Computed values

At the PBEsol level, BaNiZn in P-6m2 shows a ΔE_f of -0.06 eV per atom.

Experimentally, CdIn2Te4 (I-42m) has a highest zone-centre phonon of 169 cm⁻¹ (infrared reflectivity). At the r2SCAN level, cadmium indium telluride in I4/m (remark: without LO-TO splitting) shows a top zone-centre optical mode of 187 cm^-1.

At the PET-OMat-S (machine-learned potential) level, Ca2RhCuGa in Imm2 (external pressure of 1.5 GPa) shows a cell volume per atom of 20.4 Å3/atom.

According to HSE12s, Hg4SnPb3S4 in P3m1 has a theoretical electronic band gap of 0.24 eV.

According to HSE06, Hf2ZrC2 in R-3m has a cell volume per atom of 15.2 Å3/atom.

According to HISS, SrNb2Cu2 in I4/mmm (on the lattice of SrNb2Ir2) has an electronic density of states near the Fermi level (within about 0.2 eV) of 1.227 states/eV per atom.

According to HISS+SOC, Hf2PTe2 in R-3m (in the unit cell of Hf2PSe2) has an electronic density of states near the Fermi level (within about 0.2 eV) of 0.274 states/eV per atom.

According to PET-OMat-S (machine-learned potential), CsScS2 in R-3m (remark: without LO-TO splitting) has a top zone-centre optical mode of 307 cm^-1.

According to r2SCAN, WAlC2 in P3m1 has a ΔE_f of 0.21 eV per atom.

At the GAM level, V10NiPt in P-1 (remark: doubtful: it includes the strain energy of another functional's geometry) shows a mixing energy relative to V5Pt and V5Ni in the C2/m structure of 0.463 meV per atom.

According to r2SCAN+rVV10+SOC, Rh3AsP in I212121 has a cell volume per atom of 14.5 Å3/atom.

At the MS-B86bl level, Ru3Al5 in Pmm2 shows an electronic density of states near the Fermi level (within about 0.2 eV) of 0.816 states/eV per atom.